Calculated properties

[r2SCAN+rVV10] AsS₂ [P-3m1]: formation energy = 0.0 eV atom⁻¹
[DFT-LDA] Hf5ZrO3 [R3]: formation energy = -2.1 eV atom⁻¹
[r2SCAN meta-GGA] GaFe₅ [Cmmm]: formation energy = -0.1 eV atom⁻¹
[r2SCAN+rVV10] Hg₄CdSeTe₄ [Imm2]: formation energy = -0.2 eV atom⁻¹
[MACE-MPA-0 (machine-learned potential)] LaLuSbBi [R3m]: formation energy = -1.0 eV atom⁻¹
[PET-OMat-S (machine-learned potential)] β-SrSi₂ [I4₁/amd]: formation energy = -0.4 eV atom⁻¹ [experimental value: formation enthalpy = -120.9 kJ/mol, or -0.4177 eV/atom (298 K, Knudsen effusion mass spectrometry and weight loss)]
[r2SCAN meta-GGA] CuCo₄Ti₃ [R-3m]: formation energy = -0.2 eV atom⁻¹
[vdW-DF-cx] Ni5AlSe2 [I4/mmm] (remark: doubtful: it includes the strain energy of another functional's geometry): formation energy = -0.4 eV atom⁻¹
[MS1] InNiAu₂ [I4/mmm]: formation energy = -0.1 eV atom⁻¹
[HSE06 hybrid DFT] BaSrMnO4 [I4mm]: formation energy = -2.4 eV atom⁻¹
[r2SCAN meta-GGA] ordered Mg₀.₂₅Cd₀.₇₅O [Cmmm], Imma order: formation energy = -1.6 eV atom⁻¹
[PET-OMat-S (machine-learned potential)] Nb₂VCr₂N₅ [P1]: formation energy = -0.8 eV atom⁻¹